Computed values

crystal, symmetry, system, expt., method, remark, result
AlB₃N₃P, #8, "+3% (001) biaxial strain, out-of-plane dimension fixed", -, GFN1-xTB (tight binding), doubtful, average electron effective mass 0.75 mₑ
MgZnO2, P3m1, +0.5% biaxial strain in the (0001) plane, -, GGA-PBE, -, lattice strain perpendicular to the (0001) planes -0.523 %
BaCaTi2O6, P4/mmm, at 12 GPa, -, r²SCAN, -, average volume per atom 11.5 Å³ per atom
GeSn₂Cu₃O₆, #25, at 6 gigapascals, -, PBE+D3(BJ), doubtful, average DOS within approximately ±0.4 eV of the Fermi level 0.503 states/eV per atom; maximum spin magnetic moment on a single atom 0.391 μ_B
FeCo₂Ni, #123, -, -, DFT-LDA, doubtful, average DOS within approximately ±0.2 eV of the Fermi level 1.197 states/eV per atom; spin polarization ratio near the Fermi energy -14.35 %; elastic stiffness c12 190.8 GPa; VRH Poisson's ratio 0.284; longitudinal sound speed in the polycrystalline material 6.357 km/s
alpha-AlH₃, -, -, "AlH3 (Pnnm): volume = 9.52 Å³/atom (293 K, diffraction)", GGA-PBEsol, -, average volume per atom 8.0 Å³ per atom
Al₂PAs, #115, sheared by +3.6% between the [100] and [001] axes, -, GGA-PBEsol, without LO-TO splitting, highest-frequency Γ mode without LO–TO splitting 416 cm-1
AlB₂N₃, #12, -, -, rev-vdW-DF2, -, average volume per atom 10.4 Å³ per atom